Computed values

Crystal  Space group  Case  Functional  Remark  ω_max(Γ) [cm-1]  lab value
AlGaP2  P3m1  -  LDA  without LO-TO splitting  454  -
InYN2  R-3m  -  PBEsol  without LO-TO splitting  544  -
NiPtPdMn  Pmmm  -  MACE-MPA-0 (machine-learned potential)  without LO-TO splitting  216  -
Al3InAg2  Fmm2  -  MACE-MPA-0 (machine-learned potential)  without LO-TO splitting  245  -
TiGe  F-43m  on the lattice of SnGe  PBE  without LO-TO splitting  177  -
As4O3S3  C2  -  PBE+D3(BJ)  without LO-TO splitting  671  -
Al2CuNi  P4/mmm  -  PBEsol  without LO-TO splitting  351  -
rock-salt magnesium selenide  Fm-3m  -  r2SCAN  without LO-TO splitting  183  -
GeSi2  Imm2  -  r2SCAN  without LO-TO splitting  487  -
VTaK2O6  P4/mmm  -  PET-MAD-S 1.6 (machine-learned potential)  without LO-TO splitting  755  -
HgPt3  Pm-3m  +0.8% biaxial strain in the (111) plane  PBEsol  without LO-TO splitting  176  -
HfZrO4  P-4m2  +1% biaxial strain in the (001) plane  PBE  without LO-TO splitting  620  -
Al3B5Ge  Amm2  -  PET-MAD-S 1.6 (machine-learned potential)  without LO-TO splitting  943  -
KLiTa2O6  R3  +0.75% biaxial strain in the (0001) plane  PBEsol  without LO-TO splitting  936  -
tetragonal PTO  -  +0.8% biaxial strain in the (001) plane  PET-MAD-S 1.6 (machine-learned potential)  without LO-TO splitting  687  unstrained PbTiO3 (tetragonal perovskite, P4mm): highest zone-centre phonon = 626.8 cm⁻¹ (ceramic, 300 K, unpolarised Raman)
Ni2PdPt  R3m  -  MACE-MPA-0 (machine-learned potential)  without LO-TO splitting  266  -